Calculated properties

Cd2FeGe2O7 in P-421m
functional: PBE+U
lattice constant a: 8.150 Å
lattice constant c: 5.136 Å

orthorhombic WMo$_3$S$_8$ in Pmm2, no. 25, under biaxial strain of +2% in the (010) plane
functional: rSCAN
mean electron effective mass: 0.60 electron masses

γ-TiCu
functional: DFT (LDA)
density of states within about 0.2 eV of the Fermi level: 0.607 states/eV per atom
mean Fermi velocity: 3.938 10⁵ m/s

YScSi2O7 in C2, -1% uniaxial strain along [100]
functional: DFT-PBE
theoretical band gap: 4.62 eV

2H-ScCuO$_2$ in P6$_3$/mmc, no. 194, under biaxial strain of +1.6% in the (0001) plane
functional: rigid-ion Morse (force field)
volume: 13.1 Å³ per atom
experiment: unstrained ScCuO2 (P63/mmc): volume 12.74 Å³/atom (290 K, diffraction)

alpha-NaOH in Cmcm
functional: DFT (LDA)
volume: 9.5 Å³ per atom
experiment: NaOH (P21/m): volume 10.98 Å³/atom (diffraction)

B11 TiAg in P4/nmm
functional: DFT-PBE
volume: 17.5 Å³ per atom
experiment: TiAg (P4/mmm): volume 17.17 Å³/atom (diffraction)

tetragonal GeO in P4/nmm, no. 129
functional: r²SCAN+rVV10
volume: 13.6 Å³ per atom

orthorhombic SnSi$_2$Ge$_3$ in Imm2, no. 44, under biaxial strain of +2.4% in the (001) plane
functional: DFT-PBEsol
volume: 24.0 Å³ per atom

rhombohedral HgZnSn$_2$O$_6$ in R3, no. 146, under biaxial strain of +1.2% in the (0001) plane
functional: optB88-vdW
mean electron effective mass: 0.11 electron masses

tetragonal Fe$_2$Co$_2$PtNi$_3$ in P4mm, no. 99, -2% uniaxial strain parallel to [001]
functional: DFT-PBE
lattice constant a: 3.656 Å
lattice constant c: 7.029 Å
density: 10.61 g/cm³
mean distance to the nearest neighbour: 2.495 Å
shortest distance from Fe to its first shell of neighbours: 2.463 Å
longest distance from Fe to its first shell of neighbours: 2.625 Å

tetragonal BaNi$_2$PbSi in I4mm, no. 107
functional: DFT (LDA)
formation energy: -0.31 eV per atom

monoclinic Y$_6$ScGaN$_8$ in C2/m, no. 12
functional: DFT (LDA)
formation energy: -1.90 eV per atom

tetragonal ZrNbCN in P4mm, no. 99, -3% uniaxial strain parallel to [001]
functional: DFT-r2SCAN
volume: 11.5 Å³ per atom

rhombohedral AuAg$_4$ in R$\bar{3}$m, no. 166
functional: PET-OMAD-S (machine-learned potential)
volume: 16.7 Å³ per atom

wurtzite BeTe, under biaxial strain of -0.75% in the (0001) plane
functional: HSE06@PBE
remark: doubtful: the step to a band edge, which was taken from another method's bands, may not hold here
theoretical band gap: 2.75 eV
experiment: unstrained BeTe (zinc blende, F-43m): band gap 2.8 eV (300 K, indirect, optical reflection)

hexagonal LuIr$_3$B$_2$ in P6/mmm, no. 191
functional: DFT-PBEsol
formation energy: -0.69 eV per atom

LiTaO3 in R-3c
functional: WC
remark: doubtful: it includes the strain energy of another functional's geometry
formation energy: -2.73 eV per atom
experiment: LiTaO3 (hexagonal, R3c): formation enthalpy -1419.2 kJ/mol (298 K)

Mg2STe in P3m1, +2% biaxial strain in the (0001) plane
functional: DFT-PBEsol
remark: without LO-TO splitting
highest zone-center phonon frequency: 355 cm⁻¹

CoI2 in P-3m1
functional: LDA (VWN)
net magnetic moment: 0.33 μB per atom

monoclinic CoAuC$_2$Se$_2$ in Pc, no. 7, under biaxial strain of -0.5% in the (001) plane
functional: PET-OMat-S (machine-learned potential)
volume: 13.6 Å³ per atom

Hg2SeTe in P-4m2
functional: rev-vdW-DF2
volume: 33.8 Å³ per atom

tetragonal PbSn$_4$S$_5$ in I4/mmm, no. 139
functional: SCAN
volume: 24.8 Å³ per atom

rhombohedral HgZnSeTe in R3m, no. 160
functional: Stillinger-Weber (force field)
remark: without LO-TO splitting
highest zone-center phonon frequency: 306 cm⁻¹